DFT results

Experimentally, unstrained TiAs (P63/mmc) has a band gap of 0 eV (metallic, no gap). We ran DFT (LDA) on titanium arsenide (space group Fm-3m) ((001) biaxial strain, ε = -4.5%) and found that its theoretical band-gap energy is 0.00 eV.

We ran HSE06@PBE on SnWO5 (space group I4mm) and found that its theoretical band-gap energy is 3.87 eV.

When Li6NSb (space group P-6m2) is calculated with SCAN, the theoretical band-gap energy is 0.15 eV.

When Zn3Ge2 (space group P4/mbm) (at 8 GPa) is calculated with DFT-PBE, the theoretical band-gap energy is 0.00 eV.

As measured, unstrained HfO2 (monoclinic, P21/c) has a band gap of 5.8 eV. We ran GW (G0W0 from LDA) on rutile hafnia (under uniaxial strain of +3% in the [110] direction, other dimensions fixed) and found that its theoretical band-gap energy is 5.75 eV.

Experimentally, CsI (Pm-3m) has a band gap of 6.2 eV. When NaCl-type cesium iodide is calculated with GW (G0W0 from PBE), the theoretical band-gap energy is 6.24 eV.

When germanium carbide (space group Pm) (uniaxial [100] strain of -1%) is calculated with DFT-r2SCAN, the theoretical band-gap energy is 0.00 eV.

When Lu6AuCd (space group Pm-3) is calculated with DFT-PBEsol, the theoretical band-gap energy is 0.00 eV.

We ran DFT-PBEsol on InGa2NAs2 (space group P3m1) and found that its theoretical band-gap energy is 0.00 eV.

When Hf2ZrTiO8 (space group I-42m) (+1.6% uniaxial strain along [100], other dimensions held) is calculated with DFT-PBE, the theoretical band-gap energy is 3.26 eV.

When unstrained LiCl (Fm-3m) is measured, the band gap is 9.4 eV. When rocksalt lithium chloride ((110) biaxial strain, ε = +0.8%) is calculated with GW (G0W0 from PBE), the theoretical band-gap energy is 9.08 eV.

When ordered In0.75Ga0.25Se0.75S0.25 (space group P3m1) (at 8 GPa) is calculated with WC, the theoretical band-gap energy is 0.68 eV.